Pb2TiSnO6 (P4/mmm), at 9 GPa
functional: GGA-PBE
cell volume per atom: 12.6 Å³/atom

sulvanite-type copper tantalum sulfide
functional: r²SCAN+D3(BJ)-ATM
cell volume per atom: 20.3 Å³/atom

rock-salt NaCl
functional: PET-MAD-S 1.6 (machine-learned potential)
cell volume per atom: 22.0 Å³/atom
measured: volume = 21.99 Å³/atom (293 K, diffraction)

ordered W0.5Mo0.5O3 (Cmm2, orthorhombic)
functional: GGA-PBE
cell volume per atom: 14.4 Å³/atom

Nb2HfPb3O9 (Cmmm, orthorhombic), under 6 GPa pressure
functional: SevenNet-0 (machine-learned potential)
cell volume per atom: 13.6 Å³/atom

ordered Hf0.5Zr0.5 (P-6m2, hexagonal)
functional: PET-MAD-S 1.6 (machine-learned potential)
cell volume per atom: 23.0 Å³/atom

Ni2CoRuSi8 (R-3m, rhombohedral), (11-20) in-plane biaxial strain of +3.6%
functional: MACE-MPA-0 (machine-learned potential)
cell volume per atom: 14.0 Å³/atom

ordered K0.5Li0.5NbO3 (R3m, rhombohedral), (0001) in-plane biaxial strain of +0.8%
functional: SCAN
cell volume per atom: 15.4 Å³/atom

AlIn2N3 (R3, rhombohedral)
functional: GGA-PBEsol
cell volume per atom: 13.7 Å³/atom

SnCdZnO3 (P4mm, tetragonal)
functional: r²SCAN+D3(BJ)
cell volume per atom: 15.6 Å³/atom

ordered As0.5P1.5Ga0.5Al0.5 (P3m1, trigonal)
functional: GGA-PBEsol
cell volume per atom: 21.7 Å³/atom

ordered Hg0.5Zn0.5Te (P3m1, trigonal)
functional: PBE+U
cell volume per atom: 33.0 Å³/atom

ZnCr4SiC2 (P-6m2, hexagonal), (0001) in-plane biaxial strain of +1.6%
functional: GGA-PBE
cell volume per atom: 11.1 Å³/atom

Pt2NiGe2 (Amm2), at 2.5 GPa
functional: r²SCAN
cell volume per atom: 14.9 Å³/atom

Al3GaIn2N6 (Cm, monoclinic), (001) in-plane biaxial strain of -3.6%
functional: GGA-PBE
cell volume per atom: 11.9 Å³/atom

InLi3 (I4/mmm, tetragonal)
functional: GGA-PBE
cell volume per atom: 19.0 Å³/atom